At the r2SCAN level, CoThS₃ (space group Cmcm, no. 63) shows a maximum local magnetic moment of 2.42 Bohr magnetons, a spontaneous magnetization of 0.00 T and an energy advantage of parallel spin alignment over the best alternative arrangement of -16 meV per magnetic atom.
At the r2SCAN level, ScZrF₆ (space group R3̄m, no. 166) shows a maximum local magnetic moment of 0.37 Bohr magnetons and a spontaneous magnetization of 0.00 T.
According to r2SCAN+U, LiAlCrVO₇ (space group P1, no. 1) (remark: the magnetic order is undecided) has a maximum local magnetic moment of 0.83 Bohr magnetons, a spontaneous magnetization of 0.10 T and an energy advantage of parallel spin alignment over the best alternative arrangement of 0.5 meV per magnetic atom.
According to r2SCAN+U, CrNbF₆ (space group P4/mmm, no. 123) has a maximum local magnetic moment of 2.67 Bohr magnetons, a spontaneous magnetization of 0.14 T, an absolute DOS spin polarization at E_F of 26 % and an energy advantage of parallel spin alignment over the best alternative arrangement of -20 meV per magnetic atom.
At the r2SCAN+rVV10 level, Fe₃(H₂PO₄)(PO₄)(OH)₅·H₂O (space group Cm, no. 8) shows a maximum local magnetic moment of 3.93 Bohr magnetons, a spontaneous magnetization of 0.00 T and an energy advantage of parallel spin alignment over the best alternative arrangement of -141 meV per magnetic atom.
At the r2SCAN level, Gd₆MnBi₂ (space group P6̄2m, no. 189) shows a maximum local magnetic moment of 7.52 Bohr magnetons, a spontaneous magnetization of 1.91 T, an absolute DOS spin polarization at E_F of 4 % and an energy advantage of parallel spin alignment over the best alternative arrangement of -205 meV per magnetic atom.
According to r2SCAN, Ca5Ni2O8 (space group Immm) has a maximum local magnetic moment of 1.66 Bohr magnetons, a spontaneous magnetization of 0.00 T and an energy advantage of parallel spin alignment over the best alternative arrangement of -2 meV per magnetic atom.
According to r2SCAN+rVV10, Cu2MnSiSe4 (space group Pmn21) has a maximum local magnetic moment of 4.25 Bohr magnetons, a spontaneous magnetization of 0.00 T and an energy advantage of parallel spin alignment over the best alternative arrangement of -6 meV per magnetic atom.
According to r2SCAN+rVV10, TlMn₃AlO₈ (space group R3̄m, no. 166) (remark: the magnetic order is undecided) has a maximum local magnetic moment of 2.54 Bohr magnetons, a spontaneous magnetization of 0.57 T and an energy advantage of parallel spin alignment over the best alternative arrangement of -1 meV per magnetic atom.
At the r2SCAN level, UB₂N (space group R3̄m, no. 166) shows a maximum local magnetic moment of 2.10 Bohr magnetons, a spontaneous magnetization of 0.00 T, an absolute DOS spin polarization at E_F of 0.0 % and an energy advantage of parallel spin alignment over the best alternative arrangement of -52 meV per magnetic atom.
According to r2SCAN, PdF2 (space group Pa-3) has a maximum local magnetic moment of 1.36 Bohr magnetons, a spontaneous magnetization of 0.00 T and an energy advantage of parallel spin alignment over the best alternative arrangement of -90 meV per magnetic atom.
At the r2SCAN+rVV10 level, Cr₅O₉Cl₆ (space group R3, no. 146) shows a maximum local magnetic moment of 2.25 Bohr magnetons, a spontaneous magnetization of 0.00 T and an energy advantage of parallel spin alignment over the best alternative arrangement of -18 meV per magnetic atom.
At the r2SCAN+rVV10 level, KMnFeP₂ (space group P4₂/mmc, no. 131) shows a maximum local magnetic moment of 3.23 Bohr magnetons, a spontaneous magnetization of 0.00 T and an absolute DOS spin polarization at E_F of 0.0 %.
At the r2SCAN level, ThMnNi₄ (space group P6₃mc, no. 186) shows a maximum local magnetic moment of 4.09 Bohr magnetons, a spontaneous magnetization of 0.71 T, an absolute DOS spin polarization at E_F of 38 % and an energy advantage of parallel spin alignment over the best alternative arrangement of 31 meV per magnetic atom.
At the r2SCAN level, BaRhPdAs₂ (space group I4/mmm, no. 139) (remark: the magnetic order is undecided) shows a maximum local magnetic moment of 0.29 Bohr magnetons, a spontaneous magnetization of 0.04 T, an absolute DOS spin polarization at E_F of 14 % and an energy advantage of parallel spin alignment over the best alternative arrangement of 0.1 meV per magnetic atom.
According to r2SCAN, Cu3Re4O12 (space group Im-3) has a maximum local magnetic moment of 0.63 Bohr magnetons, a spontaneous magnetization of 0.00 T and an absolute DOS spin polarization at E_F of 0.0 %.
At the r2SCAN level, RbNaRu₂O₆ (space group R3, no. 146) shows a maximum local magnetic moment of 1.37 Bohr magnetons and a spontaneous magnetization of 0.00 T.
According to r2SCAN+U, KMnVO₄ (space group P2₁/c, no. 14) has a maximum local magnetic moment of 3.97 Bohr magnetons, a spontaneous magnetization of 0.00 T and an energy advantage of parallel spin alignment over the best alternative arrangement of -10 meV per magnetic atom.
At the r2SCAN level, ThMnSi (space group Pnma, no. 62) shows a maximum local magnetic moment of 3.54 Bohr magnetons, a spontaneous magnetization of 0.00 T, an absolute DOS spin polarization at E_F of 0.0 % and an energy advantage of parallel spin alignment over the best alternative arrangement of -121 meV per magnetic atom.
According to r2SCAN+U, Li2FeF4 (space group P41) (remark: the magnetic order is undecided) has a maximum local magnetic moment of 3.43 Bohr magnetons, a spontaneous magnetization of 0.63 T and an energy advantage of parallel spin alignment over the best alternative arrangement of 0.0 meV per magnetic atom.
At the r2SCAN+U level, Rb₂NiPtF₆ (space group I4/mmm, no. 139) shows a maximum local magnetic moment of 1.71 Bohr magnetons, a spontaneous magnetization of 0.00 T and an energy advantage of parallel spin alignment over the best alternative arrangement of -5.7 meV per magnetic atom.
According to r2SCAN, Mn₂CoAl (space group F4̄3m, no. 216) has a maximum local magnetic moment of 3.37 Bohr magnetons, a spontaneous magnetization of 0.46 T, an absolute DOS spin polarization at E_F of 71 % and an energy advantage of parallel spin alignment over the best alternative arrangement of -109 meV per magnetic atom. Measurements on it find a saturation moment per atom of 0.487 μB (inverse Heusler, arc-melted).
At the r2SCAN level, FeIrGe (space group F4̄3m, no. 216) shows a maximum local magnetic moment of 3.08 Bohr magnetons, a spontaneous magnetization of 0.72 T, an absolute DOS spin polarization at E_F of 100 % and an energy advantage of parallel spin alignment over the best alternative arrangement of 140 meV per magnetic atom.
At the r2SCAN+rVV10 level, MnRh₂Se₄ (space group Cm, no. 8) shows a maximum local magnetic moment of 3.91 Bohr magnetons, a spontaneous magnetization of 0.00 T and an energy advantage of parallel spin alignment over the best alternative arrangement of -89 meV per magnetic atom.
At the r2SCAN level, Mn₂Co₄SbAs (space group R3̄m, no. 166) shows a maximum local magnetic moment of 3.48 Bohr magnetons, a spontaneous magnetization of 1.39 T, an absolute DOS spin polarization at E_F of 100 % and an energy advantage of parallel spin alignment over the best alternative arrangement of 197 meV per magnetic atom.
At the r2SCAN level, RbNaIrO4 (space group P-1) shows a maximum local magnetic moment of 0.91 Bohr magnetons, a spontaneous magnetization of 0.00 T and an energy advantage of parallel spin alignment over the best alternative arrangement of -155 meV per magnetic atom.
At the r2SCAN+rVV10 level, Tl₂MgNiCl₆ (space group P3̄m1, no. 164) shows a maximum local magnetic moment of 1.58 Bohr magnetons, a spontaneous magnetization of 0.00 T and an energy advantage of parallel spin alignment over the best alternative arrangement of -4 meV per magnetic atom.
At the PBE level, EuTiO3 (space group Pm-3m) shows a maximum local magnetic moment of 6.63 Bohr magnetons, a spontaneous magnetization of 0.00 T, an absolute DOS spin polarization at E_F of 0.0 % and an energy advantage of parallel spin alignment over the best alternative arrangement of -5 meV per magnetic atom. Experiment gives EuTiO3 (perovskite, slightly tetragonal at low temperature, I4/mcm) a saturation moment per atom of 1.346 μB (powder, SQUID magnetometry).
According to r2SCAN, La₃Mn₂Al₃O₁₂ (space group R3, no. 146) (remark: the magnetic order is undecided) has a maximum local magnetic moment of 4.25 Bohr magnetons, a spontaneous magnetization of 0.11 T and an energy advantage of parallel spin alignment over the best alternative arrangement of -22 meV per magnetic atom.
At the r2SCAN+rVV10 level, Co₂MnF₆ (space group Immm, no. 71) shows a maximum local magnetic moment of 4.33 Bohr magnetons, a spontaneous magnetization of 0.00 T and an energy advantage of parallel spin alignment over the best alternative arrangement of -21 meV per magnetic atom.
According to r2SCAN+rVV10, FeCrF₆ (space group P4₂nm, no. 102) has a maximum local magnetic moment of 3.98 Bohr magnetons, a spontaneous magnetization of 0.24 T and an energy advantage of parallel spin alignment over the best alternative arrangement of -54 meV per magnetic atom.
According to r2SCAN, UPt₂ (space group I4/mmm, no. 139) has a maximum local magnetic moment of 1.86 Bohr magnetons, a spontaneous magnetization of 0.00 T, an absolute DOS spin polarization at E_F of 0.0 % and an energy advantage of parallel spin alignment over the best alternative arrangement of -38.2 meV per magnetic atom.